First-principles data

CuPt-ordered InAs0.5Sb0.5 in R3m, (11-20) surface plane, t_film = 6.7 Å; PBEsol; computed bandgap: 0.21 eV [experiment: InAs0.5Sb0.5 (alloy, zinc blende, F-43m): band gap 0.11 eV (film, 5 K, magneto-infrared transmission)]
copper diphosphide (CuP2) in P21/c, (001) surface plane, t_film = 3.4 Å; PBEsol; computed bandgap: 0.00 eV [experiment: bulk CuP2 (P21/c): band gap 1.55 eV (optical absorption edge at room temperature)]
ordered AlP0.5As0.25Sb0.25 in R3m, (11-20) surface plane, t_film = 6.1 Å; r2SCAN; computed bandgap: 0.36 eV
ordered Sb2Se1.5Te1.5 in C2/m, (010) surface plane, t_film = 8.3 Å; PBE; computed bandgap: 0.65 eV [experiment: bulk Sb2Se1.5Te1.5 (alloy): optical gap 0.09 eV (optical properties)]
Nb3Al8 in C2/m, (110) surface plane, t_film = 7.1 Å; PBE; computed bandgap: 0.00 eV
titanium dioxide (TiO2) in P3221; PBE0; computed bandgap: 5.72 eV [experiment: TiO2 (anatase, I41/amd): band gap 3.2 eV]
antimony selenide (Sb2Se3) in Pnma, freestanding sheet, 2-layer-thick film; r2SCAN+D3(BJ); computed bandgap: 0.93 eV [experiment: bulk Sb2Se3 (orthorhombic, Pnma): band gap 1.2 eV]
cesium hexafluorobismuthate (CsBiF6) in R-3, (11-20) surface plane, t_film = 4.1 Å; PBE; computed bandgap: 3.17 eV
Li6VPO8 in Pm; PBEsol; computed bandgap: 3.94 eV
ordered Ga0.2Al0.8As0.4P0.6 in P1; PBE+D3(BJ); computed bandgap: 1.59 eV
Ga3P2As in I-4m2, (100) surface plane, t_film = 7.7 Å; PW91; computed bandgap: 1.06 eV
MnSb2F12 in P-1, sheet, 1 layer; HSE06; computed bandgap: 4.62 eV